First-principles data

OFR2 run on trigonal Hf₃C₂N (P3̄m1) finished: volume per atom = 12.0 Å^3/atom
DFT (LDA) run on ZrSnPt6 (Fm-3m) finished: volume per atom = 15.7 Å^3/atom
DFT-PBEsol run on rocksalt MgSe, -2% axial strain in the [111] direction finished: volume per atom = 20.0 Å^3/atom
AM05 run on rhombohedral Cd₃HgSb₄As₄ (R3m), (0001) in-plane biaxial strain of +1.5% finished: volume per atom = 25.1 Å^3/atom
DFT-PBEsol run on rhombohedral intermetallic RhCuAl₄ (R3̄m) finished: volume per atom = 16.1 Å^3/atom
DFT-PBEsol run on rhombohedral Sc₂ZnGeO₆ (R3) finished: volume per atom = 10.7 Å^3/atom
r2SCAN+rVV10 run on Cr3Si-type V₃Ge, -2.4% axial strain in the [110] direction finished: volume per atom = 13.1 Å^3/atom; vs experiment: unstrained V3Ge (Pm-3n): volume = 13.69 Å³/atom (diffraction)
PET-OMat-S (machine-learned potential) run on LaMnFePb2 (I-4m2) (remark: not the ground state) finished: volume per atom = 24.1 Å^3/atom
DFT (LDA) run on trigonal intermetallic Li₃CeBi₂ (P3̄m1) finished: volume per atom = 22.0 Å^3/atom; vs experiment: volume = 23.63 Å³/atom (200 K, diffraction)
DFT-HSE06 run on orthorhombic chromium boride (CrB₄) (Pnnm) finished: volume per atom = 7.2 Å^3/atom; vs experiment: CrB4 (Immm): volume = 7.48 Å³/atom (293 K, diffraction)
DFT (LDA) run on cubic niobium ruthenium phosphide (NbRuP) (F4̄3m) finished: volume per atom = 15.8 Å^3/atom
DFT-r2SCAN run on Mg2YFe2 (I4/mmm) finished: volume per atom = 19.8 Å^3/atom